Computed values

crystal  symmetry  system  functional  result  experiment
trigonal ordered Hf$_{0.2}$Ti$_{0.8}$Se$_2$  P-3m1  P = 3 GPa  PBE+D3(BJ)  D(E) averaged from about 0.4 eV below to about 0.4 eV above E$_F$ 0.298 states/eV per atom  -
trigonal ordered Sn$_{0.25}$Ge$_{0.25}$Si$_{0.5}$O$_2$  P3  P = 2 GPa  HSE06@PBE  calculated smallest direct gap 5.003 eV  -
cubic BN  Fm-3m  -  rVV10  calculated electronic band gap 0.99 eV  BN (phase not stated): band gap = 6.0 eV
orthorhombic ordered AlP$_{0.5}$As$_{0.25}$Sb$_{0.25}$  Pmm2  -  PBEsol  directionally averaged hole effective mass (harmonic mean) 0.360 m0; arithmetic mean of the Voigt and Reuss shear moduli 38.90 GPa; E$_{VRH}$ 99.10 GPa  -
Pb2NbTiO6  P4/mmm  +3.6% biaxial strain in the (110) plane  MS2  E(ε) − E(0) 26.46 meV per atom; average in-plane normal stress (+ tensile, − compressive) 9.457 GPa  -
tetragonal barium titanium tin oxide Ba$_2$TiSnO$_6$  P4/mmm  ε$_{biax}$ = +2.4% in the (001) plane  SCAN  calculated smallest direct gap 3.102 eV  -
YCo5  P6/mmm  -1.5% biaxial strain in the (10-10) plane, other dimensions held  PBE  magnetic moment per atom 1.15 μB per atom  unstrained YCo5 (CaCu5 type hexagonal, P6/mmm): saturation moment per atom = 1.402 μB (single crystal, 4 K, SQUID magnetometry)
B1 ScP  -  -  r²SCAN  formation enthalpy -1.70 eV/atom  formation enthalpy = -343 kJ/mol (298 K, Knudsen effusion at 1767-2209 K)
rhombohedral ordered GaAs$_{0.5}$Sb$_{0.5}$  R3m  +4.5% axial strain along [0001] at fixed cross-section  r²SCAN  D(E) averaged from about 0.2 eV below to about 0.2 eV above E$_F$ 0.021 states/eV per atom; E(ε) − E(0) 19.83 meV per atom; uniaxial normal stress (compression negative) 5.205 GPa  -
Ba  Im-3m  -  r²SCAN  D(E) averaged from about 0.2 eV below to about 0.2 eV above E$_F$ 1.249 states/eV per atom; average band velocity magnitude at E$_F$ 3.777 10⁵ m/s; arithmetic mean of the Voigt and Reuss shear moduli 6.15 GPa; E$_{VRH}$ 14.84 GPa; elastic stiffness c11 12.84 GPa; elastic stiffness c12 6.19 GPa  shear modulus = 4.86 GPa (bcc, 298 K, annealed), Young's modulus = 12.65 GPa (bcc), C11 = 12.6 GPa (single crystal), C12 = 8 GPa (single crystal)
orthorhombic hafnium silicide HfSi  Cmcm  -  PBE  crystallographic density D$_x$ 9.678 g/cc; mean distance to the closest neighbouring atom 2.718 Å; unit-cell parameter a 3.893 Å; unit-cell edge length b 4.813 Å; unit-cell parameter c 7.567 Å; shortest Hf nearest-neighbor distance 2.718 Å  HfSi (Pnma): density = 10.28 g/cm³ (X-ray)
trigonal In$_3$P$_2$As  P3m1  -  GFN1-xTB (tight binding)  elastic stiffness c44 17.84 GPa; ν$_{VRH}$ 0.350; H$_V$ (empirical estimate) 3.145 GPa; longitudinal wave speed c$_L$ in a polycrystal 4.276 km s⁻¹; shear sound speed (polycrystalline) 2.056 km s⁻¹; Θ$_D$ (elastic) 229.3 K  -